- ZrNbMo2SiGe (Pm, no. 6), 1:1 superlattice: HSE formation energy -0.6 eV per atom
- C54 TiSi2 (Fddd, no. 70): GGA-PBEsol density of states within about 0.4 eV of the Fermi level 0.360 states/eV per atom, shear modulus (Hill average) 120.3 GPa, Young's modulus (Hill average) 286.1 GPa, Poisson's ratio (Hill average) 0.189, longitudinal speed of sound in a polycrystal 8.668 km/s, transverse speed of sound in a polycrystal 5.367 km/s; vs measured: shear modulus 115 GPa, Young's modulus 255.6 GPa (orthorhombic), Poisson's ratio 0.24, longitudinal speed of sound 8.629 km/s (single crystal, Hill average of Nakamura's measured single-crystal elastic constants), transverse speed of sound 5.345 km/s (single crystal, Hill average of Nakamura's measured single-crystal elastic constants)
- CaMgPN3 (Cm, no. 8), 2:2 superlattice: GGA-PBEsol volume 12 Å³ per atom
- 1T-NbS2: DFT-LDA density of states within about 0.4 eV of the Fermi level 0.491 states/eV per atom
- PdCuTe4 (P2/m, no. 10): optB88-vdW (remark: doubtful: it includes the strain energy of another functional's geometry) formation energy -0.2 eV per atom
- HfLi2AgAuHg (Pm), 1 + 1 superlattice: TM (remark: doubtful: it includes the strain energy of another functional's geometry) formation energy -0.1 eV per atom
- Sr3Pb3Sn2O2 (R-3m, no. 166), 1:1 superlattice: r²SCAN density of states within about 0.4 eV of the Fermi level 0.264 states/eV per atom
- CaRhSiN (P4/nmm, no. 129): GGA-PBEsol volume 15 Å³ per atom
- MoWPt2Pd2 (Pmm2), 1 + 1 superlattice: MS-B86bl (remark: doubtful: it includes the strain energy of another functional's geometry) formation energy -0.3 eV per atom
- SiGeO4 (P2221, no. 17), 4:4 superlattice: MS0 electron effective mass 0.80 electron masses
- Hg3ZnSe2Te2 (P3m1, no. 156): SCAN formation energy -0.3 eV per atom
- Zn2Cd2S2SeTe (C2, no. 5), 1:1 superlattice: SevenNet-0 (machine-learned potential) formation energy -0.6 eV per atom